{"formula": "SnCo2Zr2", "sg": "P4/mbm, tetragonal", "xc": "PBE", "ΔHf [eV/atom]": -0.4}
{"formula": "HfMnCsSbTe2", "sg": "Cmcm, orthorhombic", "xc": "r²SCAN+rVV10", "calculated electronic band gap [eV]": 0.2}
{"formula": "cubic MnRb2F6", "xc": "r²SCAN+U", "remark": "the magnetic order is undecided", "net spin moment [μ_B/atom]": 0.3}
{"formula": "NbLi3S4", "sg": "I-42m, tetragonal", "xc": "r²SCAN", "ΔHf [eV/atom]": -1.3}
{"formula": "TiGdNaO4", "sg": "P4/nmm, tetragonal", "xc": "PBE", "net spin moment [μ_B/atom]": 0.0}
{"formula": "cristobalite-like GeSe2", "sg": "I-42d", "xc": "r²SCAN", "ε∞ (r2SCAN)": 6.65}
{"formula": "Ir2USi2", "sg": "P4/nmm, tetragonal", "xc": "r²SCAN", "V/N [A^3/atom]": 17, "experimental value": "volume 16.25 Å³/atom (diffraction)"}
{"formula": "KNiCoF6", "sg": "P4mm", "xc": "r²SCAN linear response", "Weiss constant θ from linear-response Jij [K]": -355}
{"formula": "Cs2Ba4Si2O10", "sg": "I4/m, tetragonal", "xc": "r²SCAN", "calculated electronic band gap [eV]": 3.6}
{"formula": "V5O4F2", "sg": "P-3m1, trigonal", "case": "transition: Néel", "xc": "r²SCAN+U+rVV10 fit to orders", "Néel temperature in the mean-field approximation from a fit to the energies of magnetic configurations [K]": 1086, "Curie-Weiss temperature from energy mapping [K]": -1880, "magnon bandwidth from energy mapping [meV]": 222}
{"formula": "CoFe4Y", "sg": "P-6m2, hexagonal", "xc": "r²SCAN", "maximum local magnetic moment [Bohr magnetons]": 2.79, "volume magnetization μ0M [T]": 1.51, "magnitude of the spin polarisation of the Fermi-level density of states [%]": 51, "ferromagnetic stabilization energy relative to the lowest competing magnetic order [meV per magnetic atom]": 117}
{"formula": "Ir3Ru3SrAs4", "sg": "P-6m2, hexagonal", "xc": "PBE", "bulk modulus B [GPa]": 191}